Within HSE06, cubic perovskite KMnF3 (space group Pm-3m) is found to have an average volume per atom of 14.9 Å³ per atom. In the lab, it shows a volume of 14.68 Å³/atom (240 K, diffraction). the titanium aluminum germanide Ti6AlGe (space group P-6m2, hexagonal) was studied in r2SCAN, where its average volume per atom equals 16.2 Å³ per atom. the Y-Fe-Co compound Y7Fe16Co6 (space group Fm-3m, cubic) was studied in r2SCAN, where its average volume per atom equals 15.6 Å³ per atom. the Ti-Ga compound Ti5Ga (space group P-6m2, hexagonal) was studied in PBE, where its average volume per atom equals 16.9 Å³ per atom. Within r2SCAN, the Y-Os-Ga compound YOsGa (space group Pnma, orthorhombic) is found to have an average volume per atom of 19.0 Å³ per atom. orthorhombic LaLuO3 was studied in r2SCAN, where its average volume per atom equals 14.6 Å³ per atom. the osmium oxide OsO2 (space group Pbcn, orthorhombic) was studied in r2SCAN, where its average volume per atom equals 10.3 Å³ per atom. Measurements on OsO2 (P42/mnm) find a volume of 10.75 Å³/atom (diffraction). Within r2SCAN, the vanadium chromium arsenide VCrAs2 (space group P4/mmm, tetragonal) is found to have an average volume per atom of 17.1 Å³ per atom. the dysprosium sulfide Dy2S3 (space group R-3c, rhombohedral) was studied in r2SCAN, where its average volume per atom equals 25.2 Å³ per atom. Experimentally, Dy2S3 (Pnma) has a volume of 21.38 Å³/atom (diffraction). TlCuMgSe2 (space group I-4m2) was studied in r2SCAN, where its average volume per atom equals 23.7 Å³ per atom. Within r2SCAN, the cesium iron sulfide Cs3Fe4S6 (space group P-1, triclinic) is found to have an average volume per atom of 28.0 Å³ per atom. the cesium thallium lead oxide CsTlPbO4 (space group P2/m, monoclinic) was studied in r²SCAN+rVV10, where its average volume per atom equals 19.9 Å³ per atom. Within r2SCAN, the barium zirconium oxide BaZrO3 (space group Pnma, orthorhombic) is found to have an average volume per atom of 15.6 Å³ per atom. Measurements on BaZrO3 (Pm-3m) find a volume of 14.73 Å³/atom (diffraction). Within r2SCAN, the sodium aluminum titanium oxide Na3AlTi2O6 (space group C2/m, monoclinic) (non-spin-polarized) is found to have an average volume per atom of 10.2 Å³ per atom. Within r2SCAN, the lutetium indium hydride Lu2InH (space group I-4m2, tetragonal) is found to have an average volume per atom of 19.9 Å³ per atom. Ni3TeO6 (space group R-3) was studied in r²SCANh, where its average volume per atom equals 10.7 Å³ per atom. Experimentally, Ni3TeO6 (R3) has a volume of 10.34 Å³/atom (diffraction).